Q: What does DFT (r2SCAN) give for Cr16CoNi in C2/m (remark: doubtful)?
A: The mean atomic volume is 11.3 Å³/atom.

Q: What does hybrid DFT (HSE06) give for the (100) surface of Ni2Cu in C2/c (9.5 Å film) (remark: doubtful: it includes the strain energy of another functional's geometry)?
A: The γ_surf is 1.57 J/m².

Task: estimate the DFT (r2SCAN) result for a nanosheet of rhombohedral Li₂IrCl₆ (lithium hexachloroiridate(IV)) in R-3, rhombohedral (1-layer) (remark: doubtful: it includes the strain energy of another functional's geometry).
Answer: ΔHf -1.27 eV per atom

Task: estimate the DFT-PBEsol result for a (11-20)-oriented surface of rhombohedral InAl₃PAs₃ in R3m, rhombohedral (10.1-Å-thick slab).
Answer: conduction band minimum below the vacuum level 4.53 eV

Q: What does EAM (force field) give for ZrFeNi2Pd2 in Imm2?
A: The mean atomic volume is 14.2 Å³/atom.

Q: What does optB88-vdW give for a (100) film of TiPd (about 11 Å thick, with Pt for the outermost Pd)?
A: The workfunction is 4.30 eV.

Q: What does DFT (r2SCAN) give for a (110)-oriented surface of tetragonal PtAg₅ in P4/mmm, tetragonal (6.0-Å-thick slab)?
A: The γ_surf is 1.18 J/m².

Q: What does DFT-PBEsol give for Ti at the Sc position (Ti(Sc)) in monoclinic Sc₂V₂O₇ in C2/m, monoclinic (site fraction 1/6)?
A: The substitution energy E_sub is 1.73 eV.

Q: What does PBEsol+SOC give for vanadium at the Al position in tetragonal RuAl₂ in I4/mmm, tetragonal (site fraction 1/18) (remark: doubtful: the moment doesn't fit the electron count, so bands are partly filled on this k-mesh)?
A: The net spin magnetic moment per cell is 2.296 μB, the largest local magnetic moment (spin contribution) is 1.380 μB and the largest magnitude of the atomic orbital moment μL is 0.022 μB.

Q: What does HISS give for Pd at the Au position (Pd(Au)) (site 3 of 3) in tetragonal La₂Au₄CuGa₃ in P-4m2, tetragonal (5% Pd doping)?
A: The density of states within about 0.4 eV of the Fermi energy is 0.410 states/eV per atom.

Q: What does DFT-PBEsol give for a (100)-oriented surface of tetragonal La₃Pd₂Si₂N₃ in I4/mmm, tetragonal (7.7-Å-thick slab)?
A: The density of states within about 0.2 eV of the Fermi energy is 0.533 states/eV per atom.

Task: estimate the AM05 result for a (110)-oriented surface of tetragonal SrLa₂ in I4/mmm, tetragonal (13.2-Å-thick slab).
Answer: workfunction 1.56 eV

Q: What does DFT (LDA) give for tetragonal Ti₃FeIr₂ in P4/mmm, tetragonal?
A: The density of states within about 0.4 eV of the Fermi energy is 0.855 states/eV per atom.

Task: estimate the r2SCAN-L result for a (110)-oriented surface of tetragonal Mg₅Zn in P4/mmm, tetragonal (11.2-Å-thick slab) (remark: doubtful: it includes the strain energy of another functional's geometry).
Answer: γ_surf 0.78 J/m²

Q: What does PET-OMat-S (machine-learned potential) give for Br at the S position (Br(S)) (site 6 of 7) in trigonal MgZn₇S₇Se in P3m1, trigonal (site fraction 1/21)?
A: The substitution energy E_sub is 0.92 eV.

Task: estimate the DFT-PBEsol result for orthorhombic La₄Cu₄As₃P in Imm2, orthorhombic.
Answer: mean atomic volume 20.4 Å³/atom

Q: What does evGW0@r2SCAN give for β-B₃Si?
A: The calculated largest eigenvalue gap in the neighborhood of the Fermi level is 2.166 eV and the calculated E_LUMO − E_HOMO is 2.166 eV.
Experiment gives it a band gap of 2.0 eV (diffuse reflectance).

Task: estimate the TASK result for NbAsO5 in P4/n.
Answer: calculated largest eigenvalue gap in the neighborhood of the Fermi level 4.199 eV and calculated E_LUMO − E_HOMO 4.199 eV

Task: estimate the HSE06+D3(BJ) result for trigonal SnPt₄Se₁₀ in P-3m1, trigonal.
Answer: bulk modulus B0 65 GPa

Task: estimate the PET-OMAD-S (machine-learned potential) result for a neutral Sr vacancy (V(Sr)) in tetragonal SrCa₂YPt in P4/mmm, tetragonal (30 atoms per supercell, pure elements as reference).
Answer: formation energy E_f 0.85 eV

Q: What does DFT (r2SCAN) give for the (010) surface of Zr2CoGa in P21/m (3.7 Å film)?
A: The γ_surf is 1.81 J/m².

Q: What does BEEF-vdW give for Cl at the F position (Cl(F)) in cubic MnTiF₆ (manganese hexafluorotitanate) in Fm-3m, cubic (site fraction 1/24)?
A: The calculated largest eigenvalue gap in the neighborhood of the Fermi level is 1.416 eV and the calculated E_LUMO − E_HOMO is 1.416 eV.

Task: estimate the r2SCAN+D3(BJ) result for a neutral S interstitial (Sᵢ) in monoclinic Hf₃PtS₄Te₄ in P2/m, monoclinic (supercell of 24 atoms).
Answer: maximum atomic displacement in the host lattice 1.198 Å

Task: estimate the hybrid DFT (HSE06) result for a (001)-oriented surface of monoclinic Pd₄Au₃Sn₂ in C2/m, monoclinic (8.4-Å-thick slab).
Answer: workfunction 4.79 eV